Computed values

Compound & Symmetry & Case & measured & Functional & Calculated E$_{g}$^dir [eV] \\
\hline
Al$_{3}$YN$_{4}$ & Cmmm, No. 65 & (001)-plane biaxial strain: -1.5% & - & GW (G0W0@PBE) & 2.552 \\
WMoS2Se2 & P3m1 & - & WMoS2Se2 (alloy, P63/mmc): optical gap 1.74 eV (nanostructure, UV-Vis absorbance) & HSEsol & 1.957 \\